Computed values

[PBEsol] ZnSiN2 (R-3m): electron effective mass = 0.43 m₀
[WC] Al3BN2P2 (P-4m2), at 8 GPa: calculated energy gap = 0.17 eV
[AM05] FrRbAg2Te2 (P-3m1): average volume per atom = 36.2 Å³ per atom
[r²SCAN] InAlN2 (R3m), +1.5% biaxial strain in the (10-10) plane: ΔE vs. the undeformed cell = 5.785 meV per atom, average of the two in-plane principal stresses (tension taken as positive) = 4.827 GPa
[r²SCAN] CsNa2LaI6 (R3): ε_∞ (isotropic average) = 3.229, direction-averaged n(0) = 1.797, linear birefringence (e-ray index minus o-ray index) = -0.003
[optPBE-vdW] TaVMo2 (Cmmm): formation energy = -0.09 eV/atom
[HSE06] strontium sulfide (R3m): calculated energy gap = 3.57 eV; vs experiment: SrS (Fm-3m): band gap 4.1 eV (298 K)
[HSE06] strontium metatantalate (Pbam): average volume per atom = 13.4 Å³ per atom; vs experiment: SrTa2O6 (Pnma): volume 13.12 Å³/atom (diffraction)
[r2SCAN+rVV10] MgNb2B6 (P6/mmm): average volume per atom = 9.2 Å³ per atom
[r²SCAN] Ge5Si2C (Cmm2), P = 16 GPa (remark: without LO-TO splitting): highest phonon wavenumber at q = 0 (without LO–TO splitting) = 704 cm⁻¹
[r2SCAN+D3(BJ)-ATM] Mg2V2I3Br5 (Cm) (remark: not the ground state): magnetic moment = 0.50 Bohr magnetons per atom
[HSE06] scheelite-type ScVO4 (I41/a), -1% biaxial strain in the (110) plane: calculated minimum direct band gap = 3.848 eV; vs experiment: unstrained ScVO4 (I41/amd): optical gap 3.49 eV (77 K, lowest band of the luminescence excitation spectrum)
[r2SCAN-L] zinc zirconate (Pnma): hole effective mass m_h* harmonically averaged over directions = 1.071 m₀
[PBEsol] Ge5S2Se2Te (R3m) (remark: doubtful: it relaxed to a cell whose proportions differ from the given one's by over 8%; without LO-TO splitting): highest phonon wavenumber at q = 0 (without LO–TO splitting) = 248 cm⁻¹
[HSE06] RuCuAl2 (Fm-3m): calculated energy gap = 0.00 eV
[PBEsol] LaZn4In (Cmmm) (remark: without LO-TO splitting): highest phonon wavenumber at q = 0 (without LO–TO splitting) = 224 cm⁻¹
[HSE06] RhSn2 (I4/mcm), +2% equibiaxial strain in (001) (remark: doubtful): ΔE vs. the undeformed cell = 12.14 meV per atom
[BLYP] MnFeZn4 (P4/mmm), under uniaxial strain of +1.6% in the [100] direction: average DOS within approximately ±0.2 eV of the Fermi level = 0.556 states/eV per atom, near-E_F spin polarization = -26.40 %, maximum spin magnetic moment on a single atom = 2.865 Bohr magnetons
[HSE06] NaYIn2Br6 (R3), +1.8% shear strain between [0001] and [11-20]: calculated energy gap = 4.34 eV
[HSE12] Cd2MgSeTe2 (P3m1): calculated minimum direct band gap = 1.661 eV
[HSE06] LiYSe2 (I41/amd), on the lattice of LiYS2: calculated minimum direct band gap = 2.115 eV
[PBEsol+D3(BJ)] SrMgAgSn2 (I-4m2), under uniaxial strain of +3% in the [001] direction: average DOS within approximately ±0.2 eV of the Fermi level = 0.217 states/eV per atom, ΔE vs. the undeformed cell = 5.669 meV per atom, stress along the uniaxial loading direction (positive for tension) = 2.494 GPa
[PET-OMAD-S (machine-learned potential)] Ba2AuCu (R3m), under uniaxial strain of -2.4% in the [1-100] direction (remark: without LO-TO splitting): highest phonon wavenumber at q = 0 (without LO–TO splitting) = 156 cm⁻¹
[HSE06] L12 Fe3Ga: magnetic moment = 2.02 Bohr magnetons per atom
[rVV10] ZrMoTe4 (Pmmn): lowest zone-centre optic mode frequency (negative when imaginary) = 16.24 cm⁻¹
[r²SCAN] Mg2Cu6C (Fm-3m): electron-phonon resistivity at 300 K = 25.6 μΩ cm
[SOGGA] MgCdO2 (R3m), P = 4 GPa (remark: doubtful): ε_∞ (isotropic average) = 4.998, direction-averaged n(0) = 2.236
[HSE06] HfTa2W3C6 (P4mm), at the lattice parameters of HfTa2Nb3C6: average DOS within approximately ±0.4 eV of the Fermi level = 0.343 states/eV per atom
[WC] NaLaAuP (F-43m): electron effective mass = 0.15 m₀
[HSE06] Y3Au2In (P4/mmm), -2% equibiaxial strain in (100): calculated energy gap = 0.00 eV
[PBEsol+DMFT] In2Ni2BiSb (P-4m2): largest persistent d-electron local moment in the paramagnet = 0.047 Bohr magnetons, largest instantaneous d-shell magnetic moment = 0.944 Bohr magnetons, quasi-particle mass in units of the bare band mass = 1.170
[HSE06@PBE] CuAu-ordered GaAlN2: calculated energy gap = 4.18 eV